PBE gives baddeleyite-type NbNO (under biaxial strain of +3% in the (001) plane) a computed smallest direct gap of 1.616 eV. In experiments on NbNO (P21/c), the band gap is 2.1 eV (film).